calcite-type VBO3 (R-3c): theory against experiment

Lattice constant c. Calculations give 14.66 Å with PBE, 14.46 Å with optB86b-vdW, 14.43 Å with HSE06+D3, 14.4 Å with vdW-DF-cx, 14.44 Å with AM05, 14.57 Å with HSE06, 14.53 Å with r²SCAN, 14.17 Å with LDA, 14.73 Å with B3LYP, 14.76 Å with PBE+U, 14.89 Å with vdW-DF2, 14.38 Å with PBEsol, 14.47 Å with revTPSS and 14.57 Å with PBE0. Measurements give 14.32 Å (diffraction).

Curie temperature. Calculations give 57 K with r2SCAN+U fit to orders, Monte Carlo, 27 K with HSE06 fit to orders, Monte Carlo, by the fit to orders in HSE06 and 57 K with r2SCAN+U. Experiment gives 32 K (roughly).

Net moment. Calculations give 0.4 μB/atom with TPSS, 0.4 μB/atom with LDA, 0.4 μB/atom with vdW-DF2, 0.4 μB/atom with PBE0, 0.4 μB/atom with r2SCAN+U+rVV10, 0.4 μB/atom with SCAN, 0.4 μB/atom with vdW-DF-cx, 0.4 μB/atom with optB86b-vdW, 0.4 μB/atom with rev-vdW-DF2, 0.4 μB/atom with AM05, 0.4 μB/atom with PBEsol, 0.4 μB/atom with HSE06, 0.4 μB/atom with r²SCAN and 0.4 μB/atom with r2SCAN+D3. In the lab it is 0.362 μB (saturation moment per atom, single crystal, static magnetisation).